DFT results

| formula | symmetry | theory | result | experiment |
|---|---|---|---|---|
| Zn2Cu2ScSr2K | P-6m2 | r2SCAN+rVV10 | formation energy from the elements -0.17 eV/atom | - |
| VSi2 | Cmcm | PBEsol | formation energy from the elements -0.39 eV/atom | VSi2 (P6422): formation enthalpy = -112 kJ/mol (give or take 0.021, by high-temperature calorimetry) |
| GeMoO4(101) surface | P21212 | r2SCAN+U | E_vac − E_VBM 6.17 eV | - |
| murdochite-type MnNi6O8 | - | r2SCAN+U | bulk modulus K 185 GPa | - |